First-principles data

Compound, Symmetry, System, Method, Remark, Result, experimental value
ordered CdTe₀.₂₅Se₀.₇₅, P-43m, -, MACE-MPA-0 (machine-learned potential), -, volume 31.8 Å³/atom, -
ordered Cd₀.₂Zn₀.₈Se(100), I-4m2, slab thickness = 8.2 Å, LDA, -, calculated smallest direct gap 1.710 eV, "Cd0.2Zn0.8Se (alloy, zincblende, F-43m): band gap 2.37 eV (film, 300 K, spectroscopic ellipsometry)"
ordered Ta₀.₅Nb₀.₅Ru, P4/mmm, "tungsten substituting for tantalum (WTa), -0.8% equibiaxial strain parallel to (001), W doping level 25%", PBE, -, density of states within about 0.4 eV of the Fermi level 0.865 states/eV per atom, -
PdSbTe, P213, -, r2SCAN, doubtful: it includes the strain energy of another functional's geometry, formation energy -0.38 eV/atom, -
LuSi2TaO8, I-4m2, -, PBE, -, calculated band gap 3.64 eV, -
GeO₄Ti, Cmmm, "vanadium substituting for titanium, on 1 of 4 sublattice sites", HSE06, -, calculated gap between filled and empty levels 2.754 eV; net spin moment of the cell 1 μB; largest spin moment on one atom 0.958 μB, -
Cd₂MgSeTe₂(11-20), P3m1, slab thickness = 9.1 Å, HSE06@PBE, -, electron affinity 3.84 eV, -
AgCuS, Cmcm, -, PBE, -, calculated widest gap near the Fermi level 0.251 eV; calculated gap between filled and empty levels 0.251 eV, "AgCuS (room-temperature orthorhombic (beta), Cmc21): band gap 1.25 eV (powder, 300 K, diffuse reflectance)"
AlC₂V(11-20), P6₃mc, slab thickness = 6.6 Å, PET-OMat-S (machine-learned potential), -, surface energy 1.91 J/m2, -
CNNbTa(11-20), R3m, slab thickness = 9.5 Å, PBE, -, density of states within about 0.2 eV of the Fermi level 0.463 states/eV per atom, -
beta-MoGe2, I4/mmm, "W substituting for Mo, under +1% of biaxial strain in the (001) plane, 1 in 9", PBE, doubtful: it includes the strain energy of another functional's geometry, substitution energy 0.70 eV, -
Bi₂GeTe₄, R-3m, "two-dimensional crystal, layer number N = 1", HSE03, -, calculated smallest direct gap 1.372 eV, bulk Bi2GeTe4 (R-3m): band gap 0.2 eV
wurtzite GaP, P63mc, "(11-20) surface, 7.7 Å film", PBE+D3(BJ), -, electron affinity 3.80 eV, "GaP (cubic, F-43m): electron affinity 4 eV"
C₂TiV(110), P4/mmm, slab thickness = 8.4 Å, r2SCAN, -, work function 4.08 eV, -
Al₂C₂Nb₃Ti, P3m1, "zinc substituting for aluminum (ZnAl) (next to 6 Al, 3 Nb and 3 Ti), on 1 of 8 sublattice sites", PBEsol, -, density of states within about 0.4 eV of the Fermi level 0.376 states/eV per atom, -
HfO₄V, P2₁/c, -, PET-OMat-S (machine-learned potential), -, bulk modulus 211 GPa, -
AlW₂(001), Fmmm, slab thickness = 13.1 Å, BLYP, doubtful: it includes the strain energy of another functional's geometry, surface energy 2.83 J/m2, -
bcc Fe, Im-3m, -, r²SCAN+rVV10, -, calculated band gap 0.00 eV, "band gap 0 eV (a metal, no gap)"
Ni2Cu3, C2/m, -, EAM (force field), -, volume 11.6 Å³/atom, -
FeB-type NiY(010), Pnma, slab thickness = 4.1 Å, SevenNet-l3i5 (machine-learned potential), -, surface energy 1.03 J/m2, -
ordered PbTe₀.₅S₀.₅, P4/mmm, -, r2SCAN, -, volume 31.1 Å³/atom, -
WC-type NNb, -, -, LDA, -, volume 10.5 Å³/atom, volume 10.44 Å³/atom (diffraction)
N₃TaW₂(11-20), P-6m2, slab thickness = 4.4 Å, PBE, -, mean distance to the nearest neighbour 2.111 Å; distance between the film's outermost nuclei 2.770 Å; shortest distance between two atoms 2.083 Å, -
BiSSbTe₂, R3m, "two-dimensional crystal, layer number N = 1", LDA, doubtful, electron affinity 4.61 eV, -
C₂SiTi, P3m1, "phosphorus substituting for carbon (PC) (site 2 of 6), on 1 of 24 sublattice sites", r²SCAN+D3(BJ)-ATM, -, net spin moment of the cell 1 μB; largest spin moment on one atom 0.115 μB, -
AgI, F-43m, -, WC, -, volume 33.6 Å³/atom, volume 34.31 Å³/atom (diffraction)
MoNi₂Pt₂Ti, Cm, -, MACE-MPA-0 (machine-learned potential), without LO-TO splitting, highest zone-center phonon frequency 231 cm-1, -
ordered Sn₀.₅Ge₀.₅O₂, Pmn2₁, "neutral vacant tin site (VSn), 24-atom host supercell", PBEsol, -, net spin moment of the cell 4.001 μB; largest spin moment on one atom 0.564 μB, -
PtCu, C2/m, -, LDA, -, density of states within about 0.2 eV of the Fermi level 0.668 states/eV per atom, -
Ti3Ta2NbC6, P2/m, -, SCAN, doubtful: it includes the strain energy of another functional's geometry, energy of mixing from TiTaC2 and TiNbC2 in the P2/m structure -0.849 meV/atom, -
Se₈Sn₃Zr, P-3m1, "two-dimensional crystal, layer number N = 1", PBE+D3(BJ), doubtful: the gap is so narrow that the bands may be inverted, hole mass (harmonic mean over directions) 0.330 m_e, -
NbW2Mo2, Fmm2, "(010) surface, 4.5 Å film", PBEsol, -, density of states within about 0.2 eV of the Fermi level 0.949 states/eV per atom, -